Crystal & Space group & expt. & Method & Result \\
\hline
TiRaO₃ & #38 & - & r2SCANh & mean atomic volume 14 Å^3/atom \\
FeRbI₄ & #2 & - & r2SCAN+U+rVV10 & largest atom-resolved magnetic moment 3.59 μB; volume magnetization μ0M 0.00 T; lowest energy among non-FM spin configurations, referenced to FM -15.8 meV per magnetic atom \\
FeCo₃Zn₂O₈ & #166 & - & r2SCAN+U & largest atom-resolved magnetic moment 3.99 μB; volume magnetization μ0M 0.00 T; lowest energy among non-FM spin configurations, referenced to FM -7 meV per magnetic atom \\
delafossite CuLaO₂ & - & - & HSE06 hybrid DFT & theoretical energy gap 3.9 eV \\
As5N2S8Cl5 & P1 & - & r2SCAN+D4 & theoretical density 2.72 g/cc \\
VNbCr₂O₈ & #44 & - & r2SCAN+U & mean atomic volume 10 Å^3/atom \\
Ga₃Fe & #136 & - & DFT (PBE) & theoretical energy gap 0.5 eV \\
SbAsO₄ & #11 & - & HSE06 hybrid DFT & theoretical energy gap 4.7 eV \\
post-perovskite Fe2O3 & Cmcm & Fe2O3 (R-3c): band gap = 2.3 eV & G0W0 from HSE06 & minimum spin-conserving direct band gap (HSE06+G0W0) 2.80 eV; exchange splitting of the conduction band minimum from G0W0 on top of HSE06 0.23 eV; HSE06+G0W0 band gap 2.61 eV; valence band edge spin splitting (HSE06+G0W0) 0.38 eV \\
ZrS₂ & #62 & - & r2SCAN meta-GGA & magnetic moment 0.0 μB per atom \\
AsI₃ & #15 & AsI3 (hexagonal, R-3): density = 4.73 g/cm³ (298 K) & r2SCAN+D4 & theoretical density 4.74 g/cc; signed distance to the hull of all other phases (positive above) 5 meV/atom \\
LiNaGeO₃ & #7 & - & r2SCAN meta-GGA & magnetic moment 0.0 μB per atom \\
MoVO₅ & #85 & ordered moment = 0.41 μB (for V, 2 K, neutron powder diffraction) & HSE06+D3 & largest atom-resolved magnetic moment 0.33 μB; volume magnetization μ0M 0.00 T; lowest energy among non-FM spin configurations, referenced to FM -51 meV per magnetic atom \\
K₂CsP & #225 & - & r2SCAN+rVV10 & mean atomic volume 33 Å^3/atom \\
Bi2MnS4 & P-1 & - & DFT (PBE) & ΔHf -0.4 eV/atom \\
Ga₄CoMn & #131 & - & r2SCAN meta-GGA & magnetic moment 0.3 μB per atom \\
Na₂GeIrO₆ & #14 & - & r2SCAN meta-GGA & theoretical energy gap 0.1 eV \\
Ga₂CuPN₄ & #82 & - & r2SCAN meta-GGA & mean atomic volume 10 Å^3/atom \\
CaFe2O4 & Cc & CaFe2O4 (Pnma): band gap = 1.9 eV (p-type) & DFT (PBE) & theoretical direct gap Eg^dir 1.54 eV \\
CeNa₂As₂ & #164 & - & HSE06 hybrid DFT & theoretical energy gap 1.2 eV \\
CsCu2VSe4 & P21 & - & r2SCAN meta-GGA & mean atomic volume 27 Å^3/atom \\
EuMgPd2 & Fm-3m & - & DFT (PBE) & mean atomic volume 20 Å^3/atom \\
AuCuK₂Cl₆ & #14 & - & r2SCAN meta-GGA & smallest principal effective mass of holes 0.31 m_e; maximum eigenvalue of the hole effective-mass tensor 6.53 m_e; m*_DOS,h 3.31 m_e; vertical energy spacing from the valence band edge to the next band below 0.29 eV; minimum VB1–VB2 splitting over states near the VBM 0.00 eV; depth of the highest opposite-spin valence state below the valence band maximum 0.00 eV \\
spinel Ga₂ZnO₄ & #227 & - & HSE06 hybrid DFT & magnetic moment 0.0 μB per atom \\